Simulation summary

## ordered Pd2Ge0.5Si0.5 (space group Pmmn), under 2 GPa pressure
DFT (r2SCAN) results
mean density of states in a window of roughly ±0.4 eV centred on E_F: 0.417 states/eV per atom

## NbRh (space group Pmma), shear strain of +3% between the [010] and [100] directions
PET-MAD-S 1.6 (machine-learned potential) results
strain energy per atom: 2.010 meV atom⁻¹
shear stress: 1.331 GPa

## Cd5S2Se2Te (space group I-4m2), under uniaxial strain of -4.5% in the [001] direction
Stillinger-Weber (force field) results
lowest optical-branch frequency at the BZ center (negative for an imaginary mode): 54.60 cm-1

## TaNbAsP (space group Pmm2), under uniaxial strain of -1.6% in the [010] direction
DFT (PBEsol) results
distance from P to its farthest first-shell neighbor: 2.540 Å
average lateral strain: 0.600 %

## HfSSe, two-dimensional crystal
HSEsol results
computed minimum direct band gap: 2.314 eV

## rutile (titanium dioxide)
PET-OMAD-S (machine-learned potential) results
volume per atom: 10 A^3/atom
observed: volume = 10.41 Å³/atom (diffraction)

## Fe2CoPd2Ni (space group Amm2), under uniaxial strain of +3% in the [010] direction
DFT (PBEsol) results
mean density of states in a window of roughly ±0.2 eV centred on E_F: 0.841 states/eV per atom
spin polarization near the Fermi level: -66.40 %
largest on-site spin moment: 2.994 μB

## ThPt5 (space group P6/mmm), fixed ThCo5 cell
DFT (PBEsol) results
remark: doubtful
mean density of states in a window of roughly ±0.2 eV centred on E_F: 0.494 states/eV per atom

## hafnium diselenide (HfSe2), two-dimensional crystal
revPBE results
ionization potential (IP): 5.3 eV

## Ir3Te5Se (space group Cm), -0.8% biaxial strain parallel to (010)
PET-MAD-S 1.6 (machine-learned potential) results
strain energy per atom: 1.728 meV atom⁻¹
average in-plane normal stress (+ tensile, − compressive): -1.454 GPa

## Mg2ZnP2 (space group I4/mmm)
DFT (PBEsol) results
enthalpy of formation: -0.3 eV per atom

## TiTaSnS6 (space group P3m1), under 4 GPa pressure
DFT (LDA) results
mean density of states in a window of roughly ±0.2 eV centred on E_F: 0.279 states/eV per atom

## Mg14ZnGa (space group Amm2)
PET-OMat-S (machine-learned potential) results
volume per atom: 22 A^3/atom

## Heusler MnCo2Si (space group Fm-3m)
DFT (PBEsol) results
a-axis length: 5.560 Å
mass density: 7.764 g/cc
mean NN distance: 2.407 Å
observed: a = 5.65 Å (L2_1 Heusler)

## SnPb2Si3Ge6 (space group P31m), -1.6% biaxial strain in the (0001) plane
MS2 results
volume per atom: 25 A^3/atom

## silver indium telluride (AgInTe2) (space group P-4m2), shear strain of +3.6% between the [001] and [110] directions
SevenNet-l3i5 (machine-learned potential) results
strain energy per atom: 2.032 meV atom⁻¹
shear stress: 0.518 GPa

## BaCaF2Cl2 (space group P4mm)
DFT (LDA) results
computed electronic band gap: 4.8 eV

## ordered In0.4Ga0.6Sb (space group Imm2), under uniaxial strain of -2.4% in the [100] direction
DFT (PBEsol) results
strain energy per atom: 4.104 meV atom⁻¹
uniaxial stress σ (positive in tension): -1.761 GPa

## Ti3MoS2Se6 (space group P3m1), fixed W3MoS2Se6 cell
rev-vdW-DF2 results
mean density of states in a window of roughly ±0.4 eV centred on E_F: 0.426 states/eV per atom

## LiAl3 (space group P6_3/mmc), fixed LiZn3 cell
DFT (PBE) results
computed electronic band gap: 0.0 eV

## simple cubic tin, under 0.5 GPa pressure
GFN1-xTB (tight binding) results
volume per atom: 24 A^3/atom
observed: Sn (I41/amd) at ambient pressure: volume = 27.05 Å³/atom (diffraction)

## Au4InSn (space group C2), +1.6% biaxial strain parallel to (001)
DFT (PBEsol) results
volume per atom: 19 A^3/atom

## SrNbO3 (space group Imma), fixed SrZrO3 cell
r2SCAN+rVV10 results
mean density of states in a window of roughly ±0.2 eV centred on E_F: 0.280 states/eV per atom

## 4H-Si (space group P63/mmc)
DFT (r2SCAN) results
volume per atom: 20 A^3/atom
observed: Si (Fd-3m): volume = 20.02 Å³/atom (298 K, diffraction)